We ran rVV10 on MgSnSeTe (P3m1) and found that its E_f is -0.54 eV per atom.

When trigonal AcCuTeO6 (No. 149) is calculated with r2SCAN meta-GGA, the E_f is -1.88 eV per atom.

When TlRhS2 (R3m) is calculated with PET-OMAD-S (machine-learned potential), the E_f is -0.47 eV per atom.

We ran r2SCAN meta-GGA on orthorhombic Lu2Co3NiSi4 (No. 21) (remark: doubtful: it includes the strain energy of another functional's geometry) and found that its E_f is -0.78 eV per atom.

When monoclinic SnPbCd6Se6Te2 (No. 6) is calculated with DFT (PBEsol), the E_f is -0.42 eV per atom.

We ran r2SCAN meta-GGA on Sr2Se3 (P-1) and found that its E_f is -1.79 eV per atom.

We ran r2SCAN meta-GGA on RbSbSeTe (R3m) and found that its E_f is -0.69 eV per atom.

When rhombohedral MgCrF6 (No. 148) is calculated with HSE06 hybrid DFT (remark: doubtful: it includes the strain energy of another functional's geometry), the E_f is -3.01 eV per atom.

When tetragonal AgRu (No. 123) is calculated with AM05, the E_f is 0.67 eV per atom.

We ran r2SCAN-L on tetragonal Ca5Pb4Al (No. 123) and found that its E_f is -0.49 eV per atom.

We ran DFT (PBEsol) on Zr3Mo13 (Amm2) and found that its E_f is 0.00 eV per atom.

We ran HSE06 hybrid DFT on CsBe4Bi3 (P4/mmm) (remark: doubtful: it includes the strain energy of another functional's geometry) and found that its E_f is 0.21 eV per atom.

When rhombohedral Ta4WSe10 (No. 160) is calculated with rVV10, the E_f is -0.67 eV per atom.

In the lab, Ge2Bi2Te5 (P-3m1) shows a formation enthalpy of -210 kJ/mol, or -0.2418 eV/atom (powder, 298 K, EMF of concentration cells). When Ge2Bi2Te5 (P1) (P1 order with 56% unlike pairs) is calculated with PET-OMat-S (machine-learned potential), the E_f is -0.12 eV per atom.

We ran GAM on Si7GeSn6 (Imm2) and found that its E_f is 0.19 eV per atom.

We ran DFT-LDA on orthorhombic MoPd2 (No. 71) (remark: doubtful: it includes the strain energy of another functional's geometry) and found that its E_f is -0.14 eV per atom.

We ran DFT (PBEsol) on rhombohedral Pd6Te (No. 166) and found that its E_f is -0.15 eV per atom.

When orthorhombic Ag2CdSiTe4 (No. 40) is calculated with DFT (PBEsol) (remark: doubtful: it relaxed to a cell whose proportions differ from the given one's by over 8%), the E_f is -0.03 eV per atom.

We ran DFT (PBEsol) on MgHgBe2Te4 (R3m) and found that its E_f is -0.33 eV per atom.

When TaP (P-62m) is calculated with SCAN, the E_f is -0.33 eV per atom.

We ran HSE06 hybrid DFT on Zr3VTa6Si8 (P1) (remark: doubtful: it includes the strain energy of another functional's geometry) and found that its E_f is -0.81 eV per atom.

We ran HSE06 hybrid DFT on Ag2CuSn2 (I4mm) and found that its E_f is 0.08 eV per atom.

We ran r2SCAN meta-GGA on orthorhombic Hf4Zr2CoBi2 (No. 38) and found that its E_f is -0.35 eV per atom.

When orthorhombic Ta4WCr3N4 (No. 38) is calculated with r2SCAN meta-GGA, the E_f is -0.82 eV per atom.